First-principles data

crystal, symmetry, case, functional, result, experiment
Rb3FeO3, "C2/m, #12", -, r²SCAN+U, frequency of the highest optical mode at q = 0 neglecting LO–TO splitting 633 cm-1, -
dicobalt silicide, "Pnma, #62", -, r²SCAN+rVV10, cell volume per atom 10.4 Å^3/atom, volume 10.89 Å³/atom (diffraction)
Na3RuH7, "P4_2/mnm, #136", -, r²SCAN, TD-DFT optical penetration depth δp at λ = 30.4 nm 40.6 nm; TD-DFT optical penetration depth δp at λ = 58.4 nm 23.6 nm; 30.4 nm reflectivity calculated with time-dependent DFT 0.13 %; 58.4 nm reflectivity calculated with time-dependent DFT 2.15 %, -
strontianite (SrCO3), Pnma, (201) surface, r²SCAN, specific surface energy 0.59 J m-2, -
Ag2InGaSe4, I-4, -, ensemble Monte Carlo (on r²SCAN's valleys corrected by HSE06), drop in electron drift velocity from its peak to its value at twice the peak field 34 %; peak electron drift velocity 1.90 10⁷ cm/s; field required for 90% of maximum electron velocity 12 kV/cm; Monte Carlo electron mobility along the field 1700 cm²/(V s); threshold field Eth for peak electron velocity 15 kV/cm; electron ⟨E⟩ at 100 kV/cm 1.153 eV, -
V4SiN3, "P6_3/mmc, #194", -, PBEsol, volumetric mass density 5.84 g/cm³; energy relative to competing phases 164 meV atom⁻¹; electronic DOS g(EF) 0.67 per eV per atom, -
ScNiCu, "Pnma, #62", -, r²SCAN, ρph(300 K) along the most conductive axis 15.83 μΩ-cm; electrical resistivity anisotropy ratio (max/min) 2.36; phonon-limited resistivity at 77 K from the Ziman formula (r2SCAN) 3.59 μΩ-cm; phonon-limited (1/ρ)(dρ/dT) at T = 300 K from r2SCAN 0.362 % per K; r2SCAN Drude scattering time τ at 300 K 12.9 fs; Drude plasma frequency calculated with r2SCAN 4.06 eV, -
Ti2AlN, P63/mmc, -, "phonons alone in PBEsol, at 300 K", electron mean free path at 300 K 8.7 nm, -
AgMn(PO4)2, "P2_1/c, #14", -, r²SCAN+U, E_f -1.92 eV per atom, -
ordered ZnTe0.25Se0.75, "R3m, #160", -, r²SCAN+rVV10, volumetric mass density 5.46 g/cm³; energy relative to competing phases 23 meV atom⁻¹; energy of cohesion 2.90 eV per atom, -
BaZr5O11, "P2_1/c, #14", -, r²SCANh, cell volume per atom 14.7 Å^3/atom, -
CsTlO2, "P6_3/mmc, #194", -, r²SCANh, calculated min. direct gap 2.22 eV; calculated band gap with SOC 2.10 eV; volumetric mass density 8.51 g/cm³, -
Ti3SnN, "Cmcm, #63", -, r²SCAN, bulk modulus B 148 GPa, -
La2GeCl2, P-3m1, -, r²SCAN, cell volume per atom 30.5 Å^3/atom, -
Fe3GaSi2, "P-3m1, #164", -, r²SCAN, E_f -0.12 eV per atom, -
Y4As3, "R-3m, #166", -, "phonons alone in r²SCAN, at 300 K", "r2SCAN electron mean free path at 300 K, including any spin-orbit correction 10.3 nm; intrinsic (phonon-limited) resistivity ρ at 300 K 49.29 μΩ-cm", -
rubidium zinc phosphate, "P2_1, #4", -, r²SCAN, E_f -2.31 eV per atom, -
C14 Mo2Co3Si, -, -, PBEsol, volumetric mass density 9.38 g/cm³; energy relative to competing phases -37 meV atom⁻¹; electronic DOS g(EF) 1.19 per eV per atom, -
Cs12Rb, "Im-3, #204", -, r²SCAN, magnetic moment 0.00 μ_B/atom, -
Cd3Ti2O7, Cmc21, (100) surface, r²SCAN, specific surface energy 1.01 J m-2, -
GeVO4, "I4_1/amd, #141", -, r²SCAN, E_f -1.93 eV per atom, -
Pt3GaB, R32, -, r²SCAN, bulk modulus B 187 GPa, -
Zn3BeS4, "R3m, #160", -, Boltzmann equation in r²SCAN, "ratio of coherence conductivity κc to total lattice thermal conductivity κL at 300 K (BTE with the r2SCAN functional) 1.81 %; lattice thermal conductivity anisotropy ratio κ_max/κ_min at 300 K (BTE, r2SCAN) 1.14; κ_lat along the lowest-conductivity axis (T = 300 K, BTE, r²SCAN) 16.86 W m-1 K-1; mean fractional phonon linewidth at T = 300 K from r²SCAN Boltzmann transport calculations 1.16 %; orientationally averaged κ_lat at 300 K from r2SCAN 18.5 W m-1 K-1", -
Mg4GeSi, R-3m, -, HSE06, calculated min. direct gap 1.33 eV; volumetric mass density 2.56 g/cm³; energy relative to competing phases 0 meV atom⁻¹, -